{"formula": "ScB", "sg": "Pm-3m, cubic", "xc": "r2SCAN meta-GGA", "computed band gap [eV]": 0.0}
{"formula": "La2ZnTiO6", "sg": "C2/m, monoclinic", "xc": "HSE06 hybrid DFT", "computed band gap [eV]": 4.8, "experiment": "La2ZnTiO6 (P21/c): band gap = 3.9 eV (powder, diffuse reflectance)"}
{"formula": "Cs2Cr3ZrO12", "sg": "R32, rhombohedral", "xc": "r2SCAN meta-GGA", "computed band gap [eV]": 3.0}
{"formula": "Cs2ZrSb2", "sg": "Ibam, orthorhombic", "xc": "r2SCAN meta-GGA", "computed band gap [eV]": 0.6}
{"formula": "Sn8Si17O32S18", "sg": "R-3m", "xc": "r²SCAN+rVV10", "computed band gap [eV]": 1.8}
{"formula": "Th3Ni3As4", "sg": "I-43d, cubic", "xc": "HSE06 hybrid DFT", "computed band gap [eV]": 1.4}
{"formula": "Ca2H(BH4)3", "sg": "P1, triclinic", "xc": "HSE06 hybrid DFT", "computed band gap [eV]": 5.4}
{"formula": "CsNaTe", "sg": "P4/nmm, tetragonal", "xc": "DD-r²SCANH with spin-orbit coupling", "computed band gap [eV]": 3.6}
{"formula": "Zr3Se2Br6", "sg": "P-3m1, trigonal", "case": "NSP calculation", "xc": "r²SCAN+rVV10", "computed band gap [eV]": 0.0}
{"formula": "As2SeS2", "sg": "C2, monoclinic", "xc": "rev-vdW-DF2", "computed band gap [eV]": 0.8, "experiment": "As2SeS2 (amorphous): optical gap = 2.1 eV"}
{"formula": "Sr2SbBr", "sg": "R-3m, rhombohedral", "xc": "GW (G0W0 from r²SCAN)", "computed band gap [eV]": 2.0}
{"formula": "Sr2HfO4", "sg": "Cmce, orthorhombic", "xc": "HSE06 hybrid DFT", "computed band gap [eV]": 5.5}
{"formula": "LiGdSn", "sg": "P-62m", "xc": "r2SCAN meta-GGA", "computed band gap [eV]": 0.0}
{"formula": "Rb2KLuBr6", "sg": "Pc, monoclinic", "xc": "r²SCAN+rVV10", "computed band gap [eV]": 5.1}
{"formula": "Rb2CuRhCl6", "sg": "Cc, monoclinic", "case": "NSP calculation", "xc": "HSEsol", "computed band gap [eV]": 2.1}
{"formula": "Na3LaI6", "sg": "C2, monoclinic", "xc": "r²SCAN+rVV10", "computed band gap [eV]": 3.6}